* ZrPt3S4Se4 (space group No. 156): r²SCAN+D3(BJ) (remark: doubtful: the cell and its end members may not have kept one structure) enthalpy of mixing ΔH_mix from the P3m1 end members PtSSe and ZrSSe 72.69 meV atom⁻¹
* delafossite YCuO2 (space group No. 166): WC theoretical direct gap Eg,dir 2.682 eV
* MgAs4O8 (space group No. 2): MACE-MPA-0 (machine-learned potential) polycrystalline shear modulus in the Voigt-Reuss-Hill approximation 18.82 GPa, Young's modulus (Voigt–Reuss–Hill average) 47.37 GPa, ν (Hill average) 0.258, isotropic aggregate VP 3.896 km/s, S-wave velocity of the polycrystalline material 2.224 km/s, Debye temperature from elastic wave velocities 297.2 K
* Cu2TeF6 (space group No. 162): LDA+U volume per atom 13 Å3/atom
* L10 NiFe (space group P4/mmm), -3% uniaxial strain along [100]: LDA net spin moment 1.4 μ_B/atom [measured: unstrained Fe0.5Ni0.5 (alloy, Fm-3m): saturation moment per atom 1.69 μB (experimental value quoted from Swartzendruber et al.)]
* AgGaPH (space group P3m1), on the lattice of KGaPH: HSE06 theoretical Eg 1.4 eV
* InGa3Al2Sb6 (space group No. 8): r2SCAN formation energy -0.2 eV atom⁻¹
* LiYTeSe (space group No. 160): r2SCAN lowest q = 0 optical phonon frequency ν_opt (minus sign if imaginary) 100.7 1/cm, one-third of the trace of the high-frequency dielectric tensor 6.822, polarization-averaged long-wavelength refractive index 2.612, double refraction (ne − no) -0.269